Simulation summary

When LiLaTe2 in P3m1 (on the lattice of LiYTe2) is calculated with DFT-PBEsol, the computed band gap is 1.1 eV.

When ZnCdTe<sub>2</sub> in R3m, #160 ([1-100]–[0001] shear strain: +2.25%) is calculated with DFT-r2SCAN, the computed band gap is 1.2 eV.

When VZr<sub>2</sub>N in Immm, #71 is calculated with HISS, the computed band gap is 0.0 eV.

We ran DFT-HSE06 on Ta2CrIr in P4/mmm (at 16 GPa) and found that its computed band gap is 0.0 eV.

We ran HISS on Pb<sub>3</sub>ZrSr<sub>4</sub>O<sub>12</sub> in P-1, #2 (-0.8% (010) biaxial strain) and found that its computed band gap is 2.8 eV.

When InY<sub>3</sub>N in Pm-3m, #221 is calculated with HSEsol, the computed band gap is 0.0 eV.

When Pb<sub>4</sub>SeTe<sub>3</sub> in P4/mmm, #123 is calculated with HISS, the computed band gap is 0.8 eV.

We ran DFT (LDA) on Y3AgO6 in P2/m and found that its computed band gap is 1.0 eV.

We ran HISS on cubic Er3InC in Pm-3m (at the lattice parameters of Er3InO) and found that its computed band gap is 0.0 eV.

When CoLa<sub>2</sub>Ge in R3m, #160 is calculated with DFT-HSE06, the computed band gap is 0.0 eV.

When Sc2ZrN2 in R-3m is calculated with DFT-HSE06, the computed band gap is 0.0 eV.

We ran rVV10 on Hf<sub>2</sub>SSe<sub>3</sub> in P-1, #2 and found that its computed band gap is 0.5 eV. Measurements on Hf2SSe3 (alloy, P-3m1) find a band gap of 1.35 eV (300 K, optical absorption edge).

When SnZnAgTi in P4mm, #99 is calculated with DFT-PBEsol, the computed band gap is 0.0 eV.

When MgP<sub>2</sub>O<sub>6</sub> in C2/m, #12 is calculated with HISS+SOC, the computed band gap is 8.6 eV.

When Zr<sub>3</sub>S<sub>2</sub>Se<sub>3</sub>Te in P3m1, #156 is calculated with r²SCAN+rVV10, the computed band gap is 0.0 eV.

We ran TASK on ScCu4Au in F-43m (on the lattice of ScNi4Au) and found that its computed band gap is 0.0 eV.

We ran DFT-HSE06 on LaOsSi3 in I4mm (-2% biaxial strain in the (001) plane) and found that its computed band gap is 0.0 eV.

We ran N12-SX on CuFr<sub>5</sub>O<sub>2</sub>Se in P4/mmm, #123 and found that its computed band gap is 1.6 eV.

When B<sub>4</sub>PAsSb<sub>2</sub> in R3m, #160 (-1% strain applied along the [11-20] axis) is calculated with DFT (LDA), the computed band gap is 0.3 eV.

When HfSi<sub>2</sub> in P6<sub>2</sub>22, #180 is calculated with rMS-RPBEl, the computed band gap is 0.0 eV. As measured, HfSi2 (Cmcm) has a band gap of 0 eV (metallic, no gap).

When SrPtAuZn in R3m is calculated with DFT-HSE06, the computed band gap is 0.0 eV.

When Ru<sub>3</sub>ZrO<sub>8</sub> in Immm, #71 is calculated with HSE12s+SOC (remark: doubtful), the computed band gap is 0.6 eV.

We ran M06-SX on Au<sub>2</sub>PSe<sub>4</sub> in I-42m, #121 and found that its computed band gap is 0.0 eV.

When Hg<sub>3</sub>Ti<sub>2</sub>Hf in P4/mmm, #123 is calculated with optB88-vdW, the computed band gap is 0.0 eV.

We ran DFT-HSE06 on AgCu<sub>3</sub>Ta<sub>6</sub> in Amm2, #38 and found that its computed band gap is 0.0 eV.

We ran DFT-PBEsol on BaScAl in P4/nmm (on the lattice of BaScSn) and found that its computed band gap is 0.0 eV.

When VTa<sub>2</sub>N<sub>3</sub> in P-62c, #190 is calculated with HISS+SOC, the computed band gap is 0.0 eV.

We ran DFT-HSE06 on Fe8Co3Ni in C2/m and found that its computed band gap is 0.0 eV.

We ran DFT-PBEsol on GaAlN2 in R-3m and found that its computed band gap is 2.3 eV.

We ran DFT-HSE06 on OsPSb in Pmn2<sub>1</sub>, #31 (same cell size and shape as OsAsSb) and found that its computed band gap is 0.9 eV.

We ran DD-RSH-CAM on Na2CdZnF6 in Fm-3m and found that its computed band gap is 9.5 eV.

When CaMg2H6 in P4/mmm (+2.4% biaxial strain in the (110) plane) is calculated with DFT-HSE06, the computed band gap is 3.5 eV.